[r2SCAN meta-GGA] orthorhombic CaTiO3 [Pnma], Mo substituting for Ti, 12.5% Mo (remark: doubtful: differences from other cells or methods may come from unequal k-meshes, smearings or other settings): largest spin moment on one atom = 0.966 μB
[DD-r²SCANH] KGdTe2 [No. 166]: largest spin moment on one atom = 7.078 μB
[r²SCAN+rVV10] Li3VF6 [C2/c]: largest spin moment on one atom = 1.630 μB
[DFT (PBEsol)] KGeVCl6 (11-20) [No. 149], 9.8 Å slab (remark: doubtful: the result may have an error that comes from the set-up or the analysis): largest spin moment on one atom = 1.972 μB
[DFT-LDA] Np2NSb (11-20) [No. 166], 5.0 Å slab (remark: doubtful: the result may have an error that comes from the set-up or the analysis): largest spin moment on one atom = 3.041 μB
[r2SCAN meta-GGA] Fr2Ni3S4 (1 1 0) [No. 69], 7.6 Å slab: largest spin moment on one atom = 0.674 μB
[HSE06 hybrid DFT] RbCrSe2 (11-20) [No. 164], 7.6 Å slab: largest spin moment on one atom = 3.284 μB
[TASK] MgMoF5 [C2/c] (remark: not the ground state): largest spin moment on one atom = 2.709 μB
[r2SCAN meta-GGA] HfSn2GeO8 [No. 65], neutral vacancy on the Sn sublattice, 24 atoms per supercell: largest spin moment on one atom = 0.727 μB
[DFT-LDA] Li12Nb4PO13 [No. 1] (remark: doubtful): largest spin moment on one atom = 0.001 μB
[MS1] MgVI4 [P2/m]: largest spin moment on one atom = 2.650 μB
[r2SCAN meta-GGA] ReOCl4 [No. 79]: largest spin moment on one atom = 0.754 μB
[DFT (PBEsol)] Mn2ZrWO8 (0 1 0) [No. 65], 3.5 Å slab (remark: not the ground state): largest spin moment on one atom = 3.292 μB
[r2SCAN meta-GGA] LiCaN [No. 131], neutral vacancy on the Ca sublattice, 24 atoms per supercell: largest spin moment on one atom = 0.353 μB
[DD-RSH-CAM] titanite-type CaGe2O5 [No. 15], Re substituting for Ca, Re doping level: 25% (remark: doubtful: the result may have an error that comes from the set-up or the analysis): largest spin moment on one atom = 1.822 μB
[HISS] spinel MgV2O4 [No. 227] (remark: not the ground state): largest spin moment on one atom = 1.679 μB; vs lab value: ordered moment = 0.47 μB (for V, the component along c, at a low temperature, by neutron diffraction, on a single crystal)
[DFT (PBEsol)] Zr2FePd9 [No. 123], neutral C at an interstitial site, 24 atoms per supercell (remark: doubtful: the result may have an error that comes from the set-up or the analysis): largest spin moment on one atom = 2.814 μB
[r2SCAN meta-GGA] Na2CrF4 [No. 14]: largest spin moment on one atom = 3.270 μB
[HSE06 hybrid DFT] Ba2CoB2O6 (1 0 0) [No. 12], 4.2 Å slab (remark: not the ground state): largest spin moment on one atom = 2.670 μB
[r2SCAN meta-GGA] Cs2RbMnO4 (1 0 0) [No. 44], 9.4 Å slab: largest spin moment on one atom = 1.556 μB
[HSE06 hybrid DFT] K2PuCl6 [No. 12]: largest spin moment on one atom = 4.246 μB
[N12] LiGaMn2O6 [R3]: largest spin moment on one atom = 2.655 μB
[HISS] NiAl2O4 (nickel aluminate) [No. 141]: largest spin moment on one atom = 1.747 μB
[r2SCAN meta-GGA] CsVMo2O8, (10-10) film, about 15 Å thick: largest spin moment on one atom = 1.505 μB